DFT results

Task: estimate the PBE result for Sr2BN2I [#166] (remark: without LO-TO splitting).
Answer: ω_max(Γ) 1722 cm⁻¹

Q: What does LDA give for Al3PAs2 [#119] (+2.25% uniaxial strain along [100], other dimensions held) (remark: without LO-TO splitting)?
A: The ω_max(Γ) is 417 cm⁻¹.

In experiments on Si0.5Ge0.5 (diamond-type random alloy, Fd-3m), the highest zone-centre phonon is 490 cm⁻¹ (film, 300 K, Raman scattering).
Task: estimate the PET-OMAD-S (machine-learned potential) result for SiGe [P3m1] (+2.4% biaxial strain in the (0001) plane) (remark: without LO-TO splitting).
Answer: ω_max(Γ) 451 cm⁻¹

Task: estimate the PET-MAD-S 1.6 (machine-learned potential) result for YCu intermetallic [#221] (remark: without LO-TO splitting).
Answer: ω_max(Γ) 142 cm⁻¹

Task: estimate the PBEsol result for SiGe3 [P3m1] (remark: without LO-TO splitting).
Answer: ω_max(Γ) 395 cm⁻¹

Q: What does PBEsol give for cobalt nickel silicide (Co2NiSi6) [#164] (-3.6% biaxial strain in the (0001) plane) (remark: without LO-TO splitting)?
A: The ω_max(Γ) is 410 cm⁻¹.

Measurements on unstrained TiO2 (rutile, P42/mnm) find a highest zone-centre phonon of 826 cm⁻¹ (Raman).
Task: estimate the PET-OMAD-S (machine-learned potential) result for titanium(IV) oxide [#154] (-1.6% biaxial strain in the (0001) plane) (remark: without LO-TO splitting).
Answer: ω_max(Γ) 978 cm⁻¹

Measurements on unstrained TaP (non-centrosymmetric body-centred tetragonal (NbAs type), I41md) find a highest zone-centre phonon of 410.9 cm⁻¹ (single crystal, 300 K, polarized micro-Raman).
Task: estimate the PBE result for tantalum monophosphide [#109] (+3.38% shear strain between [100] and [001]) (remark: without LO-TO splitting).
Answer: ω_max(Γ) 403 cm⁻¹

Q: What does SevenNet-0 (machine-learned potential) give for sodium lanthanum zirconium oxide (NaLaZr2O6) [#121] (remark: without LO-TO splitting)?
A: The ω_max(Γ) is 772 cm⁻¹.

Q: What does r2SCAN+SOC give for Ga4P2AsSb [R3m] (remark: without LO-TO splitting)?
A: The ω_max(Γ) is 366 cm⁻¹.

Task: estimate the PBEsol result for scandium indium nitride (Sc2InN3) [#164] (remark: without LO-TO splitting).
Answer: ω_max(Γ) 615 cm⁻¹

Task: estimate the MACE-MPA-0 (machine-learned potential) result for CaF2-type platinum dialuminide (-1% biaxial strain in the (001) plane) (remark: without LO-TO splitting).
Answer: ω_max(Γ) 292 cm⁻¹

Task: estimate the PET-OMAD-S (machine-learned potential) result for indium gallium aluminum nitride (In6GaAlN8) [#6] (remark: without LO-TO splitting).
Answer: ω_max(Γ) 699 cm⁻¹

In experiments on Sb (R-3m), the highest zone-centre phonon is 150 cm⁻¹ (at room temperature, by Raman spectroscopy, on crystalline antimony of 99.999% purity).
Task: estimate the WC result for rhombohedral elemental antimony [#166] (+2.25% biaxial strain in the (0001) plane, other dimensions held) (remark: without LO-TO splitting).
Answer: ω_max(Γ) 136 cm⁻¹

Task: estimate the LDA result for calcium zinc oxide (CaZnO2) [#12] (remark: without LO-TO splitting).
Answer: ω_max(Γ) 527 cm⁻¹

Q: What does PBEsol give for Bi3Sb [R3m] (+0.5% biaxial strain in the (0001) plane) (remark: without LO-TO splitting)?
A: The ω_max(Γ) is 128 cm⁻¹.